First-principles data

Formula; Symmetry; Case; Method; Remark; Result; experiment
Ag2InBSe4; I-4; (110) surface, ending in AgBSe2 over Se and, on the other side, ending in Se over AgIn; r²SCAN; -; "mean specific surface energy 0.29 J m-2; mean tensile surface stress τ (in-plane average) 0.6 N/m"; -
Sb2AsS2; C2/m; sulfur-site vacancy (VS), most favourable growth environment for this defect, position 4i, (x, y, z) = (0.4, 0, 0.07); r²SCAN+rVV10 with HSE06 band edges; -; "formation energy (charge +2, Fermi level at VBM) 1.01 eV; formation energy (charge +1, Fermi level at VBM) 0.95 eV; formation energy (charge 0, Fermi level at VBM) 0.88 eV"; -
CsSnI3; P4/mbm; (001) surface, ending in half a plane of SnI2 over CsI, from the bulk band edges; HSE; -; IP 4.42 eV; CsSnI3 (Pnma): ionisation energy 5.63 eV (powder, He I UPS after Ar sputtering)
beta-SiC; -; aluminum–aluminum defect pair (AlSi–AlSi); HSE; -; "E(0/1-) - E_VBM 0.09 eV; E_CBM - E(0/1-) 2.13 eV; E(1-/2-) - E_VBM 0.87 eV; E_CBM - E(1-/2-) 1.36 eV"; -
Ba3SrS4; P4/mmm; (111)-oriented surface, top layer BaS, then BaS and SrS, from the bulk band edges; r²SCAN+rVV10; -; IP 4.63 eV; -
SrBi2O4; C2/m; Ni on Bi's site, site 4i at 0.42 0 0.73; r²SCAN+rVV10 with HSE06 band edges; further charges may be stable; emission bandwidth at room temperature for hole capture by a center of charge -1 0.59 eV; -
ZnP2S6; C2/c; substitutional arsenic impurity at the sulfur site (AsS), Wyckoff position 8f (0.15, 0.44, 0.58), at the chemical potential limit most favorable to the defect; r²SCAN with HSE06 band edges; -; "formation energy (charge +1, Fermi level at VBM) 1.25 eV; formation energy (charge 0, Fermi level at VBM) 1.87 eV; formation energy (charge -1, Fermi level at VBM) 3.36 eV"; -
ZnBe3Se4; P-43m; substitutional aluminum impurity at the zinc site (AlZn), defect formation energy minimized over growth conditions; r²SCAN with HSE06 band edges; -; "formation energy (charge +1, Fermi level at VBM) -1.62 eV; formation energy (charge 0, Fermi level at VBM) 1.89 eV; formation energy (charge -1, Fermi level at VBM) 5.16 eV"; -
BeSiAsP; Cc; substitutional carbon impurity at the phosphorus site (CP); r²SCAN with HSE06 band edges; -; "E(0/1-) - E_VBM 0.05 eV; E_CBM - E(0/1-) 1.66 eV"; -
Al8SbAs7; F-43m; Al vacancy, site 16e at 0.13 0.13 0.13, in the growth that favours it most; r²SCAN with HSE06 band edges; further charges may be stable; defect formation enthalpy with the Fermi energy at midgap 2.98 eV; -
Cd3SeS2; Fdd2; (010)-oriented surface, top layer Cd2SeS, then Cd, from the bulk band edges; r²SCAN+rVV10; -; IP 6.22 eV; -
Ta3N5; Cmcm; substitutional zirconium impurity at the tantalum site (ZrTa), 4c site (0, 0.2, 0.25); DD-RSH-CAM; -; "E(3+/1-) - E_VBM 0.89 eV; E_CBM - E(3+/1-) 1.46 eV"; -
α-quartz SiO2; P3221; B on Si's site next to a vacancy of O; HSE; shallow levels aren't counted; "maximum stable charge 1 e; most negative stable charge state -1 e"; -
Sr2ZnP2; Cmc21; zinc antisite on the phosphorus site (ZnP), 4a site at (0, 0.17, 0.72); r²SCAN+rVV10 with HSE06 band edges; further charges may be stable; "E(3+/1+) - E_VBM 0.26 eV; E_CBM - E(3+/1+) 1.29 eV; E(1+/0) - E_VBM 0.63 eV; E_CBM - E(1+/0) 0.91 eV; E(0/1-) - E_VBM 0.95 eV; E_CBM - E(0/1-) 0.60 eV"; -
AgMg2InS4; I-42m; neutral In vacancy, In-rich; r²SCAN; -; "E_f (unrelaxed) 6.08 eV; variation of the total magnetic moment 1 μB"; -
YScO3; Ibca; substitutional fluorine impurity at the oxygen site (FO), Wyckoff position 16f (0.11, 0.15, 0.87), at the chemical potential limit most favorable to the defect; r²SCAN with HSE06 band edges; -; defect formation enthalpy with the Fermi energy at midgap -1.37 eV; -